Computed values

[DFT-PBEsol] K₂NiO₂ (I4/mmm, no. 139), (001) plane strained biaxially by -3.6%: volume per atom = 18 Å^3/atom; vs lab value: unstrained K2NiO2 (I4/mmm): volume = 20.06 Å³/atom (diffraction)
[DFT-PBEsol] HfVO₄ (Cmmm, no. 65): a-axis length = 6.527 Å, unit-cell parameter b = 6.589 Å, lattice parameter c = 3.080 Å, D_calc = 7.356 g/cc, average nearest-neighbor distance = 1.951 Å, shortest bond length from V to its first coordination sphere = 1.911 Å
[DFT-PBEsol] In₄AlPSb₄ (P4mm, no. 99), at a pressure of 4 GPa: volume change = -11.28 %
[SevenNet-0 (machine-learned potential)] PtNi4Si10 (R-3m): ΔE_f = -0.4 eV/atom